Computed values

[PBEsol] tetragonal germania, at p = 5 GPa: static dielectric constant = 13.2; vs experiment: GeO2 (P42/mnm) at ambient pressure: static permittivity = 14.5 (single crystal, in the basal plane, infrared reflectance)
[PBEsol] monoclinic AlScN₂ (C2/m, No. 12): static dielectric constant = 18.9
[PBE+D3(BJ)] tetragonal Bi₂O₂BrI (P4mm, No. 99): static dielectric constant = 42.3
[PBEsol] cubic zinc(II) selenide, (110) biaxial strain, ε = -0.75% (remark: doubtful): static dielectric constant = 10.2; vs experiment: unstrained ZnSe (zincblende, F-43m): static permittivity = 9.2